Calculated properties

ordered Mg0.5Zn0.5O (space group Cm, monoclinic), biaxial ε∥ = -0.8%, (001) plane by r2SCAN+rVV10 -> computed smallest direct gap 2.320 eV; vs measured: Mg0.5Zn0.5O (alloy, P63mc): band gap 4.5 eV (film)
SeO3 (space group Cmcm), at 2 GPa by r2SCAN+D3(BJ) -> volume 16.5 Å³/atom; vs measured: SeO3 (P-421c) at ambient pressure: volume 15.32 Å³/atom (diffraction)